orthorhombic GeS [Pnma], -0.8% uniaxial strain along [001]; LDA (remark: doubtful: it relaxed to a cell whose proportions differ from the given one's by over 8%); volume 19.0 Å³ per atom [expt.: unstrained GeS (Pnma): volume = 20.48 Å³/atom (diffraction)]
α-Al4SiC4, +2.25% uniaxial strain along [11-20]; r²SCAN; E(ε) − E(0) 5.744 meV atom⁻¹; axial stress under uniaxial loading (tensile positive) 7.194 GPa
Ti4LiAg [P4/mmm]; BEEF-vdW; enthalpy of formation 0.06 eV/atom
Pt8Cu2ZnHg [I4/mmm, no. 139]; r²SCAN; DOS near EF (about ±0.4 eV) 0.879 states/eV per atom
KAlSeTe [I212121, no. 24]; PBEsol; volume 31.8 Å³ per atom
rhombohedral LaAlO3 [R-3c], +1.6% biaxial strain in the (10-10) plane; PBEsol; calculated lowest direct bandgap 3.783 eV [expt.: unstrained LaAlO3 (perovskite, R-3c): band gap = 5.6 eV]
Sb2O3 [P21/c, no. 14], -2.4% biaxial strain in the (010) plane; rVV10 (remark: without LO-TO splitting); highest phonon wavenumber at q = 0 (without LO–TO splitting) 592 1/cm [expt.: unstrained Sb2O3 (Pccn): highest zone-centre phonon = 683.3 cm⁻¹ (powder, Raman)]
GaAl2N3 [I4/mmm, no. 139]; PBEsol; volume 8.7 Å³ per atom
NbIrCo [P63/mmc, no. 194], at 8 GPa; PET-OMAD-S (machine-learned potential); volume 13.2 Å³ per atom
GaAlB2P4 [Pm, no. 6]; LDA; calculated lowest direct bandgap 0.520 eV
LaAl2GaN4 [Pmm2, no. 25]; r²SCANh; calculated bandgap 1.90 eV
GeBi2Se4 [R-3m, no. 166]; r²SCAN; hole effective mass (harmonic mean over directions) 0.270 m_0
ZrRu6P4 [P-6m2, no. 187]; MS-B86bl; enthalpy of formation -0.73 eV/atom
NbCoSi [F-43m, no. 216]; r²SCAN; enthalpy of formation -0.64 eV/atom
MnFeO2 [P4/mmm, no. 123]; N12-SX; magnetic moment per atom 1.75 Bohr magnetons per atom
ScVN2 [R-3m, no. 166]; r²SCAN; DOS near EF (about ±0.2 eV) 0.455 states/eV per atom; average vF 3.452 10⁵ m/s; direction-averaged Drude plasma frequency 4.112 eV; intraband plasma frequency ωp (E ∥ ab) 4.524 eV; Drude plasma energy ħω_p along the c axis 3.129 eV; (ρλ)_avg over directions 11.53 10⁻¹⁶ Ω m²
NaBeAs [P63/mmc, no. 194]; HSE06; calculated bandgap 1.98 eV
AgZnIn [F-43m, no. 216]; PET-OMAD-S (machine-learned potential); lowest zone-center optical phonon frequency (negative if imaginary) 108.2 1/cm
VPt [P4/mmm], +2% uniaxial strain along [001], other dimensions held; MEAM (force field); lowest zone-center optical phonon frequency (negative if imaginary) 192.2 1/cm
wurtzite GaN [P63mc, no. 186], +1.2% uniaxial strain along [1-100]; PET-MAD-S 1.6 (machine-learned potential); E(ε) − E(0) 1.451 meV atom⁻¹; axial stress under uniaxial loading (tensile positive) 3.459 GPa
Ag [R-3m]; PBEsol; volume 16.7 Å³ per atom [expt.: Ag (Fm-3m): volume = 17.06 Å³/atom (diffraction)]
Cs2ZnTiTe4 [I-42m, no. 121]; r²SCAN; enthalpy of formation -0.95 eV/atom
BaCa2F6 [Immm, no. 71], on the lattice of BaPb2F6; PBEsol; lowest zone-center optical phonon frequency (negative if imaginary) -56.45 1/cm; average high-frequency dielectric constant 2.262; n∞ (orientational average) 1.504
SiGe [P3m1]; MACE-MPA-0 (machine-learned potential) (remark: without LO-TO splitting); highest phonon wavenumber at q = 0 (without LO–TO splitting) 384 1/cm [expt.: Si0.5Ge0.5 (diamond-type random alloy, Fd-3m): highest zone-centre phonon = 490 cm⁻¹ (film, 300 K, Raman scattering)]
La2Ag4ZnIn3 [Amm2, no. 38], +2.25% shear strain between [100] and [010]; PET-OMAD-S (machine-learned potential); E(ε) − E(0) 0.674 meV atom⁻¹; shear stress component 0.410 GPa
TiMoAl [P63/mmc]; PET-MAD-S 1.6 (machine-learned potential); enthalpy of formation -0.29 eV/atom
Cd5SnS4Se2 [P-3m1, no. 164]; PBEsol; enthalpy of formation -0.52 eV/atom
KNa2P [Pmmn, no. 59], +1.5% biaxial strain in the (001) plane, other dimensions held; HSE06; lowest zone-center optical phonon frequency (negative if imaginary) 51.03 1/cm
full-Heusler TaFe2Al; HSE06; calculated lowest direct bandgap 1.817 eV
Ba3Lu4O9 [R3, no. 146]; r²SCAN (remark: without LO-TO splitting); highest phonon wavenumber at q = 0 (without LO–TO splitting) 685 1/cm
ordered Sn0.6Si0.4 [R3m, no. 160]; GFN1-xTB (tight binding); K0 64 GPa
ZnSeF [C2, no. 5]; PBEsol; average high-frequency dielectric constant 4.654; n∞ (orientational average) 2.157